DFT results

Calculations on InGeSbTe4 (space group I-4m2) with PBEsol yield a volume per atom of 30.1 Å3/atom. With PBEsol, we obtain for Pt3IrAl4 (space group R3) an enthalpy of formation of -0.97 eV per atom. Calculations on TaW2N3 (space group P-6m2) with PET-OMAD-S (machine-learned potential) yield a volume per atom of 10.3 Å3/atom. Calculations on La2MnAlO6 (space group P4/mmm) (at 4 GPa) with r²SCAN yield a magnetization M of 0.40 μ_B/atom. Calculations on PdZrP2 (space group P4/nmm) with PBE yield a density of electronic states g(E) within roughly 0.2 eV on either side of the Fermi level of 0.531 states/eV per atom. With r²SCAN, we obtain for fluorite-type CoSi2 (space group Fm-3m) (-3% biaxial strain in the (001) plane) a density of electronic states g(E) within roughly 0.2 eV on either side of the Fermi level of 0.323 states/eV per atom and an average electron speed at the Fermi level of 7.699 10⁵ m/s. Calculations on Ag6ZnSn (space group Pmm2) (at a pressure of 5 GPa) with PBEsol yield a density of electronic states g(E) within roughly 0.2 eV on either side of the Fermi level of 0.314 states/eV per atom. With r²SCAN, we obtain for Ti6C5N (space group P-3m1) an enthalpy of formation of -1.22 eV per atom. Calculations on SnGeSi2O8 (space group P1) with PBE (remark: doubtful) yield a hole effective mass (harmonic mean over directions) of 3.367 m0. With HSE06@PBE, we obtain for a two-dimensional crystal of CdI2 (in-plane strain: +3%, biaxial) an ionization energy of 7.06 eV. With PET-OMAD-S (machine-learned potential), we obtain for Ta2W2Ge3Si5 (space group Pm) a volume per atom of 14.4 Å3/atom. With PBEsol, we obtain for a two-dimensional crystal of HfNbSeSTe2 (uniaxially strained in-plane by +4.8%, normal to a shortest lattice vector, remaining dimensions unchanged) (remark: doubtful) a density of electronic states g(E) within roughly 0.2 eV on either side of the Fermi level of 0.615 states/eV per atom. Calculations on K2TeO3 (space group P-3) (-3% equibiaxial strain in (0001)) with HSE06@PBE yield a theoretical band gap E_g of 4.72 eV. With PBE, we obtain for TaVSe5 (space group Pm) a density of electronic states g(E) within roughly 0.2 eV on either side of the Fermi level of 0.694 states/eV per atom, an electron spin polarization in an energy window around E_F of 39.60 % and a highest spin magnetic moment among all atomic sites of 1.051 μ_B. Calculations on a two-dimensional crystal of CaCdCl4 (uniaxially strained in-plane by +3%, normal to a shortest lattice vector, remaining dimensions unchanged) with PET-OMat-S (machine-learned potential) (remark: without LO-TO splitting) yield a highest Γ-point phonon frequency of 256 1/cm. With HSE06@PBE, we obtain for Cs2Ge2Cl3Br3 (space group P4mm) (fixed Cs2Sn2Cl3Br3 cell) a theoretical minimum vertical band gap of 1.733 eV. With PBEsol, we obtain for Ga3B3N5As (space group Cm) (remark: doubtful) a hole effective mass (harmonic mean over directions) of 0.391 m0. Calculations on TaSi3C4 (space group P3m1) with TPSS yield a density of electronic states g(E) within roughly 0.2 eV on either side of the Fermi level of 0.294 states/eV per atom. With HSEsol, we obtain for Li2MnO2F (space group Cc) (+2% biaxial strain in the (001) plane) a highest spin magnetic moment among all atomic sites of 3.766 μ_B. Calculations on a two-dimensional crystal of WMoS2Se2 (in-plane strain: +2.25%, biaxial) with LDA (VWN) yield a hole effective mass (harmonic mean over directions) of 3.156 m0. Calculations on ordered Ba0.5Sr0.5In3 (space group Fm-3m) with PET-MAD-S 1.6 (machine-learned potential) yield an enthalpy of formation of -0.37 eV per atom. With r2SCAN+D3(BJ), we obtain for NbW2MoS5Te3 (space group Pm) (-1% equibiaxial strain in (001)) a lattice parameter a of 5.704 Å, a length of lattice vector b of 3.245 Å, a unit-cell parameter c of 13.40 Å, a crystal density of 7.361 g cm⁻³, a mean nearest-neighbor separation of 2.491 Å and a smallest first-neighbour distance of niobium of 2.400 Å. With PBE, we obtain for rocksalt VC an enthalpy of formation of -0.51 eV per atom. In the lab, it shows a formation enthalpy of -102 kJ/mol (NaCl type, 298 K). Calculations on 3C-SiC (+3% equibiaxial strain in (110)) with GW (G0W0 from PBE) yield a theoretical minimum vertical band gap of 5.077 eV. When unstrained SiC (3C, F-43m) is measured, the smallest direct gap is 6.0 eV (298 K). Calculations on a sheet of WS2 (+3% biaxial strain in its plane) with PET-OMAD-S (machine-learned potential) yield a lowest zone-center optical phonon frequency (negative if imaginary) of 261.5 1/cm. With LDA, we obtain for PbZrCO (space group P3m1) (remark: doubtful: the gap is so narrow that the bands may be inverted) an electron effective mass m* of 0.64 m0. Calculations on ZnS (space group P6_3mc) (input structure: variant 1 in space group P63mc) with Stillinger-Weber (force field) yield a volume per atom of 19.8 Å3/atom. Experiment gives ZnS (10-layer polytype, P63mc) a volume of 19.76 Å³/atom (diffraction). Calculations on Zr4TaC5 (space group I4/mmm) with PBEsol yield an enthalpy of formation of -0.89 eV per atom. Calculations on YbPdBi (space group F-43m) with PBE yield a density of electronic states g(E) within roughly 0.2 eV on either side of the Fermi level of 0.759 states/eV per atom and an average electron speed at the Fermi level of 4.282 10⁵ m/s. Calculations on Cr2AgTe4 (space group Fd-3m) with PBEsol yield a lattice parameter a of 11.28 Å, a crystal density of 6.690 g cm⁻³, a mean nearest-neighbor separation of 2.683 Å, a smallest first-neighbour distance of tellurium of 2.682 Å and a longest Te–neighbour distance in the first coordination sphere of 2.688 Å. Measurements on it find a = 11.371 Å (diffraction). Calculations on Sn4SiC3 (space group Pmm2) (at 0.5 GPa) with rVV10 yield a longest Sn–neighbour distance in the first coordination sphere of 3.014 Å and a relative change in volume ΔV/V_0 of -0.896 %. With MACE-MPA-0 (machine-learned potential), we obtain for YScInN3 (space group I4mm) an enthalpy of formation of -1.09 eV per atom.